Simulation summary

Formula, Symmetry, Theory, Remark, Result, expt.
LiAgGa₂O₄, "P3̄m1, No. 164", r2SCAN meta-GGA, -, density 6.38 g/cm³; energy above competing phases 21 meV/atom; cohesive energy 4.48 eV/atom, -
double perovskite LiLa₂TaO₆, -, HSE06 hybrid DFT, -, calculated band gap 5.64 eV, -
wurtz-kesterite Ag₂ZnSiS₄, -, HSE06 hybrid DFT, -, calculated band gap 2.93 eV, "optical gap 3.28 eV (at an unstated temperature, by diffuse reflectance spectroscopy)"
Mn₄NiBi₄, "P1̄, No. 2", r2SCAN meta-GGA, -, density 9.17 g/cm³; energy above competing phases 105 meV/atom; cohesive energy 2.96 eV/atom; states at Fermi level 0.40 per eV per atom, -
TaMoTe₄, "Pmn2₁, No. 31", r2SCAN+D4, -, volume 26.2 Å³ per atom, -
breithauptite (NiSb), P63/mmc, r2SCAN meta-GGA, -, energy of formation -0.26 eV per atom, formation enthalpy -66.2 kJ/mol (γ)
FePd₃In(010) surface, "Cmmm, No. 65", r2SCAN meta-GGA, -, work function 4.43 eV, -
Cs₃Al₂H₃F₆, "R3̄c, No. 167", G₀W₀@r2SCAN, -, calculated band gap by G0W0 8.74 eV, -
ScNbSi₂, "P2₁/m, No. 11", r2SCAN meta-GGA, -, bulk modulus 148 GPa, -
PrOs2B2, Fddd, r2SCAN meta-GGA, 4f moments left out, net moment 0.00 μB per atom, -
Zr₂GeSiSe₂, "P4̄m2, No. 115", DFT (PBEsol), -, net moment 0.00 μB per atom, -
Sr₃Si₄Se, "Pnma, No. 62", HSE06 hybrid DFT, -, calculated least direct gap 1.88 eV; calculated band gap with spin-orbit coupling 1.79 eV, -
KAlTa₄Te₄, "P4/m, No. 83", r2SCAN+rVV10, -, bulk modulus 17 GPa, -
tetragonal inverse spinel Mg₂SnO₄, -, HSE06 hybrid DFT, -, calculated least direct gap 4.86 eV, -
Li₁₀Ca₂Te₃Se₄, "P3̄m1, No. 164", r2SCAN+rVV10, -, volume 21.5 Å³ per atom, -
Zr₃₀In₅CBi₁₈, "P3̄1m, No. 162", DFT (PBEsol), -, bulk modulus 104 GPa, -
LiSr2Mg2ScN4, P21, r2SCAN meta-GGA, -, bulk modulus 93 GPa, -
Sc₃TiC₂, "R3̄m, No. 166", r2SCAN meta-GGA, -, shear modulus 59 GPa; Young's modulus 147 GPa, -
Sr₃PbSe₄, "I4̄3m, No. 217", r2SCAN+rVV10, -, volume 30.2 Å³ per atom, -
MnPdHg(110) surface, "I4mm, No. 107", r2SCAN meta-GGA, -, surface energy 0.99 J/m², -
Cu4NiPt4IrTe11I4, C2/m, r2SCAN+rVV10, -, largest atomic moment 0.32 μB; magnetisation 0.00 T; size of the spin polarisation at Fermi level 0.00 %; lead of parallel spins over the best other order -5 meV per magnetic atom, -
SrMgSn₂O₆, "R3̄, No. 148", r2SCAN meta-GGA, -, density 5.70 g/cm³; energy above competing phases 64 meV/atom; cohesive energy 5.02 eV/atom, -
Y₂CuPaO₆, "R3̄m, No. 166", HSE06 hybrid DFT, -, calculated band gap 3.37 eV, -
WMoO6, P-1, r2SCAN meta-GGA, -, net moment 0.00 μB per atom, -